DFT results

According to r²SCAN+rVV10, monoclinic K2Cd2OSe2 (C2/m, #12) ((010) in-plane biaxial strain of +3%, no out-of-plane cell relaxation) has a calculated Eg^dir of 1.659 eV. At the DFT-HSE06 level, tetragonal In2Ga2AlAs5 (I-4m2, #119) shows a calculated Eg^dir of 1.065 eV and a directionally averaged hole effective mass (harmonic mean) of 0.137 m_e. According to GW (G0W0@HSE06), monoclinic MgAlSiN3 (P21, #4) has a calculated Eg^dir of 6.764 eV. According to HSE06@PBE, defect chalcopyrite CdAl2S4 has a calculated Eg^dir of 4.019 eV. When it is measured, the optical gap is 3.94 eV (assuming a direct transition, at 85 K, from optical transmittance and reflectance, on a single crystal). At the DFT-PBEsol level, tetragonal SrMg2Bi2 (I4/mmm, #139) ((001)-plane biaxial strain: -1%) (remark: doubtful: the gap is so narrow that the bands may be crossed or inverted) shows a calculated Eg^dir of 0.144 eV. At the TASK level, orthorhombic MgH2 (Pnma, #62) shows a calculated Eg^dir of 5.490 eV. According to DD-RSH-CAM, moissanite-6H (SiC) ((11-20)-plane biaxial strain: +2%) has a calculated Eg^dir of 4.269 eV. In experiments on unstrained SiC (cubic, F-43m), the smallest direct gap is 6.0 eV (300 K). At the DFT-HSE06 level, orthorhombic ScMoN3 (Cmcm, #63) (keeping the YMoN3 lattice) shows a calculated Eg^dir of 1.536 eV. At the HLE17 level, monoclinic CsKCd2SPo2 (Cm, #8) ((001)-plane biaxial strain: +2.4%) shows a calculated Eg^dir of 1.686 eV. At the DD-RSH-CAM level, K3ClBr2 (P-3m1) (at 1 GPa) shows a calculated Eg^dir of 8.071 eV. According to HSEsol, orthorhombic GaAlBSb3 (Imm2, #44) has a calculated Eg^dir of 0.589 eV and a directionally averaged hole effective mass (harmonic mean) of 0.155 m_e. According to r²SCANh, monoclinic BaSiS3 (C2/m, #12) has a calculated Eg^dir of 4.150 eV. According to MVS, monoclinic VBiO4 has a calculated Eg^dir of 2.409 eV. At the TASK level, tetragonal TaNbCo2Si2 (P-4m2, #115) ((001)-plane biaxial strain: -0.75%) shows a calculated Eg^dir of 1.710 eV. According to vdW-DF2, rhombohedral BiTlSe3 (R3m, #160) (remark: doubtful: the gap is so narrow that the bands may be crossed or inverted) has a calculated Eg^dir of 0.476 eV. At the DD-r²SCANH level, orthorhombic ordered Mg0.875Cd0.125O (Cmmm, #65) (keeping the Mg7ZnO8 lattice) shows a calculated Eg^dir of 7.261 eV. At the DFT-HSE06 level, β-Ge3N4 ((10-10)-plane biaxial strain: -2%) shows a calculated Eg^dir of 3.873 eV. According to PBEsol+D3(BJ), AgAlSe2 (R-3m) has a calculated Eg^dir of 1.247 eV. Experimentally, AgAlSe2 (chalcopyrite, I-42d) has a band gap of 2.55 eV. According to DFT-r2SCAN, rhombohedral CsNbO3 (R3m, #160) has a calculated Eg^dir of 3.792 eV. At the GW (G0W0@PBE) level, GaTaO4 (Cmmm) (+3% uniaxial strain along [100], other dimensions held) shows a calculated Eg^dir of 3.305 eV. At the DD-r²SCANH level, trigonal HfSn3S4Se4 (P3m1, #156) shows a calculated Eg^dir of 1.294 eV. At the GW (G0W0@r²SCAN) level, K2RbYI6 (R3) shows a calculated Eg^dir of 6.232 eV. According to DD-RSH-CAM, rhombohedral ThNF (R-3m, #166) ((0001) in-plane biaxial strain of +2.25%, no out-of-plane cell relaxation) has a calculated Eg^dir of 4.261 eV. Measurements on unstrained ThNF (R-3m) find a band gap of 3.0 eV (approximate experimental value). At the WC level, AlB2N2P (I-4m2) (+1.5% uniaxial strain along [001]) shows a calculated Eg^dir of 1.244 eV. At the DFT-HSE06 level, Sc3GaN4 (Cmmm) (-1% biaxial strain in the (010) plane) shows a calculated Eg^dir of 1.574 eV. At the HSE06+D3(BJ) level, monoclinic AsN (Cm, #8) shows a calculated Eg^dir of 2.838 eV. According to evGW0@r²SCAN, trigonal Ba3SSe2 (P-3m1, #164) (keeping the Pb3SSe2 lattice) has a calculated Eg^dir of 2.862 eV. According to optB88-vdW, trigonal Rb2AgRhH6 (P-3m1, #164) ((0001)-plane biaxial strain: -1.5%) has a calculated Eg^dir of 2.591 eV. At the DFT-PBEsol level, LuSH (P63/mmc) shows a calculated Eg^dir of 1.696 eV. According to DFT-HSE06, orthorhombic CdSiPBi (I212121, #24) (+2.4% [010] uniaxial strain) has a calculated Eg^dir of 0.249 eV, an elastic strain energy of 2.719 meV/atom and a stress along the uniaxial loading direction (positive for tension) of 1.449 GPa. According to PBE0, ScAgSe2 (P-3m1) has a calculated Eg^dir of 2.661 eV. According to DFT (LDA), orthorhombic ordered Cd0.75Hg0.25S (Amm2, #38) has a calculated Eg^dir of 0.651 eV.